| crystal | symmetry | case | method | remark | result | expt. |
|---|---|---|---|---|---|---|
| ZnScInF6 | P312 | - | r2SCAN | without LO-TO splitting | highest phonon wavenumber at q = 0 (without LO–TO splitting) 485 1/cm | - |
| bismuth telluride | R3m | - | r²SCAN + SOC | The undoped crystal's own electrons and holes change the coefficient by 10 μV/K or more up to 10¹⁸ per cm³ at 300 K, up to 10²⁰ at 600 K and up to 10²⁰ at 900 K, and the second set's often at heavier doping and lower temperature too. Those values, of which some even have their sign reversed, hang on the gap, and on giving electrons and holes the same relaxation time. r2SCAN usually makes a gap too narrow. HSE06 gives these bands a gap of 0.25 eV | intrinsic electrical conductivity in the a direction divided by the relaxation time at 300 K 0.072 ×10¹⁸ per Ω m s; intrinsic electrical conductivity in the a direction divided by the relaxation time at 600 K 1.5 ×10¹⁸ per Ω m s; intrinsic electrical conductivity in the a direction divided by the relaxation time at 900 K 4.8 ×10¹⁸ per Ω m s; undoped conductivity σ along lattice vector c divided by scattering time τ at 300 K 0.013 ×10¹⁸ per Ω m s; undoped conductivity σ along lattice vector c divided by scattering time τ at 600 K 0.29 ×10¹⁸ per Ω m s; undoped conductivity σ along lattice vector c divided by scattering time τ at 900 K 1.2 ×10¹⁸ per Ω m s | - |
| tantalum diantimonide | C2/m | - | HSE06 + SOC | - | electrical conductivity per relaxation time σ/τ of the undoped material at 300 K 22 ×10¹⁸ per Ω m s; electrical conductivity per relaxation time σ/τ of the undoped material at 600 K 27 ×10¹⁸ per Ω m s; electrical conductivity per relaxation time σ/τ of the undoped material at 900 K 33 ×10¹⁸ per Ω m s | - |
| ε-tricopper antimonide | - | - | r2SCAN | without LO-TO splitting | highest phonon wavenumber at q = 0 (without LO–TO splitting) 204 1/cm | - |
| In2CrS4 | Imma | - | r2SCAN | - | S a-axis RMS displacement at 298 K 0.097 angstrom; S rms displacement from equilibrium along b, ⟨u_b²⟩^(1/2), at 298 K 0.097 angstrom; square root of the c-axis mean-square displacement (MSD) of S at 298 K 0.107 angstrom | - |
| Ba2GaGeN | P21/m | electrons | r²SCAN + SOC | The undoped crystal's own electrons and holes change the coefficient by 10 μV/K or more up to 10¹⁹ per cm³ at 300 K, up to 10²⁰ at 600 K and up to 10²⁰ at 900 K, and the second set's often at heavier doping and lower temperature too. Those values, of which some even have their sign reversed, hang on the gap, and on giving electrons and holes the same relaxation time. r2SCAN usually makes a gap too narrow. HSE06 gives these bands a gap of 0.37 eV | thermoelectric power (TEP) at 900 K with doping of 1e+18 per cubic centimetre 54 uV/K; thermoelectric power (TEP) at 900 K with doping of 1e+19 per cubic centimetre 40 uV/K; thermoelectric power (TEP) at 900 K with doping of 1e+20 per cubic centimetre -87 uV/K; thermoelectric power (TEP) at 900 K with doping of 1e+21 per cubic centimetre -85 uV/K | - |
| Nb7P4 | C2/m | - | PBEsol | - | phonon cutoff energy 56 meV | - |
| barium metaplumbate | Imma | - | HSE06 + SOC | - | intrinsic charge-carrier density (n_i, 300 K) 1.9e+15 per cm³; intrinsic charge-carrier density (n_i, 600 K) 6.1e+17 per cm³; intrinsic charge-carrier density (n_i, 900 K) 5.2e+18 per cm³ | - |
| SrGaAlSe4 | P4/nbm | - | r²SCAN+rVV10 | - | c_v at 298 K 0.326 J g⁻¹ K⁻¹ | - |
| arsenic pentasulfide | C2/c | - | HSE06 | - | optical permittivity ε_opt 6.31; refraction index 2.51; optical birefringence 0.858; below-gap reflectance 0.185; α_e 26.9 Å³ per formula unit | As2S5 (amorphous): refractive index 2.2 (at 633 nm) |
| LuCuS2 | P3m1 | - | r2SCAN | signs depend on the cell's orientation | piezoelectric constant d15 -6.7 pC/N; piezoelectric constant d22 2.4 pC/N; piezoelectric constant d31 -0.4 pC/N; piezoelectric constant d33 -0.4 pC/N | - |
| Ba2La2ZnW2O12 | R-3 | holes | r²SCAN + SOC | The holes are so heavy that they may hop rather than move in bands, which the calculation assumes | thermoelectric power (TEP) at 300 K with doping of 1e+18 per cubic centimetre 768 uV/K; thermoelectric power (TEP) at 300 K with doping of 1e+19 per cubic centimetre 570 uV/K; thermoelectric power (TEP) at 300 K with doping of 1e+20 per cubic centimetre 372 uV/K; thermoelectric power (TEP) at 300 K with doping of 1e+21 per cubic centimetre 179 uV/K | - |
| CaSbF5 | Cc | - | r2SCAN | - | frequency of the strongest IR mode 363 1/cm; band strength A of the most intense IR absorption 483 km/mol; total intensity of the IR-active modes 2345 km/mol; frequency of the highest polar LO mode 557 1/cm | - |
| tetracalcium aluminoferrite | Ima2 | at 300 kelvin | r²SCAN+U | - | κ_L along a in a single 100 nm grain 2.0 W m⁻¹ K⁻¹; κ_L along b in a single 100 nm grain 2.4 W m⁻¹ K⁻¹; lattice thermal conductivity along the c axis within a single 100 nm grain 3.0 W m⁻¹ K⁻¹ | - |
| double perovskite La2NiRuO6 | - | - | PBEsol+U | - | frequency of the strongest IR mode 390 1/cm; band strength A of the most intense IR absorption 1424 km/mol; total intensity of the IR-active modes 9506 km/mol; frequency of the highest polar LO mode 653 1/cm | - |
| iron(II) sulfite | R-3 | - | r²SCAN+U | - | cell volume per atom 12.3 Å3/atom | volume 12.26 Å³/atom (diffraction) |